crystal	symmetry	functional	volume [Å³/atom]	measured
Zr3Sn	Pm-3m	PBEsol+SOC	21.5	Zr3Sn (Pm-3n): volume 22.31 Å³/atom (diffraction)